{"compound": "Pb₃SnS₄", "space_group": "C2/m", "method": "r2SCAN", "volume [Å³ per atom]": 26}
{"compound": "KCuH₂", "space_group": "I4̄2d", "method": "r2SCAN", "volume [Å³ per atom]": 13}
{"compound": "ScInS₃", "space_group": "R3c", "method": "PET-OMat-S (machine-learned potential)", "volume [Å³ per atom]": 22}
{"compound": "TiIr2In", "space_group": "I4/mmm", "method": "HISS", "volume [Å³ per atom]": 15}
{"compound": "CdHg4Zn3Te8", "space_group": "P3m1", "method": "Stillinger-Weber (force field)", "volume [Å³ per atom]": 32}
{"compound": "InBiTa₂O₈", "space_group": "P1̄", "system": "biaxially strained by +1.6% in the (001) plane", "method": "PBEsol", "volume [Å³ per atom]": 13}
{"compound": "Mn₂IrB₂", "space_group": "Cmmm", "method": "PET-OMat-S (machine-learned potential)", "volume [Å³ per atom]": 10}
{"compound": "InGaAs₂O₈", "space_group": "P1̄", "method": "MACE-MPA-0 (machine-learned potential)", "volume [Å³ per atom]": 11}
{"compound": "ScZrTaO₆", "space_group": "P4₂nm", "method": "PBEsol", "volume [Å³ per atom]": 12}
{"compound": "Ta₂NbCN₂", "space_group": "Ama2", "method": "r2SCAN+rVV10", "volume [Å³ per atom]": 12}
{"compound": "Ga₂AlP₂As", "space_group": "I4̄m2", "method": "r2SCAN", "volume [Å³ per atom]": 21}
{"compound": "Co₅Si", "space_group": "Amm2", "method": "N12", "volume [Å³ per atom]": 10}
{"compound": "TiTaSi2", "space_group": "Pmc21", "method": "PBEsol", "volume [Å³ per atom]": 15}
{"compound": "MoWFe8", "space_group": "Cmmm", "method": "r2SCAN+rVV10", "volume [Å³ per atom]": 12}
{"compound": "Li₃LaSb₂", "space_group": "P3̄m1", "method": "PBEsol", "volume [Å³ per atom]": 22}
{"compound": "1T-TaSe2", "space_group": "P-3m1", "system": "+0.8% uniaxial strain along [11-20]", "expt.": "unstrained TaSe2 (P63/mmc): volume = 21.58 Å³/atom (diffraction)", "method": "HSE06+D3(BJ)", "volume [Å³ per atom]": 20}